Simulation summary

* cubic SrTiO3 (Pm-3m): HSE calculated direct band gap 3.713 eV; vs measured: smallest direct gap = 3.75 eV (cubic perovskite)
* hexagonal Co3Ir (P-6m2): GGA-PBEsol total magnetic moment per atom 1.27 μB per atom
* matlockite (PbFCl) (P4/nmm): DFT-LDA electron effective mass 0.39 m₀
* trigonal Cu2SSe (P3m1): DFT-LDA V/N 17.6 Å3/atom
* HfTi3AlN3 (P-3m1), +1% uniaxial strain along [0001], other dimensions held: GGA-PBE calculated band gap E_g 0.00 eV
* tetragonal CuSn3O4 (P4mm), +0.8% biaxial strain in the (001) plane: r2SCAN+D3(BJ) lattice strain Δd/d_0 of the (001) planes -0.774 %
* full-Heusler NbFe2Al (Fm-3m), -0.75% biaxial strain in the (001) plane: GGA-PBE lowest zone-center optical phonon frequency (negative if imaginary) 230.5 cm-1
* InBN2 (P3m1): rev-vdW-DF2 ρ 6.391 g/cm^3, average distance from each atom to its closest neighbor 1.868 Å, cell length a 2.976 Å, c-axis lattice parameter 10.41 Å, mean distance between the In site and its first-shell neighbors 2.096 Å
* tetragonal MnSi2 (I4/mcm): SevenNet-l3i5 (machine-learned potential) second-order elastic constant C44 59.81 GPa, Poisson's ratio (Voigt–Reuss–Hill average) 0.317, speed of sound (longitudinal, polycrystalline) 7.122 km/s, v_t (polycrystal) 3.690 km/s, Debye characteristic temperature from elastic data 529.4 K
* orthorhombic SnGeSe2 (Pmc21), -2% uniaxial strain along [100]: rev-vdW-DF2 V/N 25.2 Å3/atom
* anti-Ruddlesden-Popper Ca4Sb2O (I4/mmm), on the lattice of Ca4Bi2O: PET-OMAD-S (machine-learned potential) B_0 44 GPa
* cubic FePtPd2 (Fm-3m), at 2 GPa: WC total magnetic moment per atom 0.96 μB per atom
* orthorhombic AlB3As4 (Amm2): optB86b-vdW electron effective mass 0.31 m₀
* CrTaN2 (P4/mmm), spins ferromagnetic: GGA-PBE E_f -0.71 eV per atom
* Ca4PSbO (Amm2), Amm2 order with 67% unlike pairs: GGA-PBEsol V/N 23.1 Å3/atom
* cubic TlPbI3 (Pm-3m), at 4 GPa: GGA-PBEsol electron effective mass 0.10 m₀
* orthorhombic HfZrN2 (Pmma), -1.2% biaxial strain in the (010) plane: PET-MAD-S 1.6 (machine-learned potential) V/N 11.6 Å3/atom
* L1₁-ordered PtCu, +1% biaxial strain in the (0001) plane: GGA-PBE (remark: doubtful) energy relative to the unstrained structure 3.152 meV/atom
* tetragonal Li6O2ClI (P4/mmm): MACE-MPA-0 (machine-learned potential) B_0 44 GPa
* baddeleyite-type HfO2, -3% uniaxial strain along [010]: vdW-DF-cx (remark: doubtful) reciprocal of the direction-averaged inverse hole effective mass 2.646 m₀
* cubic In3GaP4 (P-43m): PBE0 calculated direct band gap 2.447 eV; vs measured: In0.75Ga0.25P (P63mc): band gap = 1.6 eV (nanostructure, 10 K, photoluminescence assigned to band-to-band emission)
* tetragonal KNaGa2Te4 (I422), +2% uniaxial strain along [110]: HSE calculated direct band gap 1.347 eV
* LiLaGeP2 (Pmmm): r²SCAN density of states within about 0.2 eV of the Fermi energy 0.282 states/eV per atom
* hexagonal Ta4Ru2C3N3 (P-62m), +3% biaxial strain in the (10-10) plane, other dimensions held: GGA-PBEsol calculated band gap E_g 0.00 eV